Computed values

When Cs3NbO8 (I-42m) is measured, the highest zone-centre phonon is 835 cm⁻¹ (powder, room-temperature Raman). When Cs3NbO8 [I-42m, no. 121] is calculated with PBEsol (remark: without LO-TO splitting), the highest Γ-point phonon frequency is 909 cm⁻¹.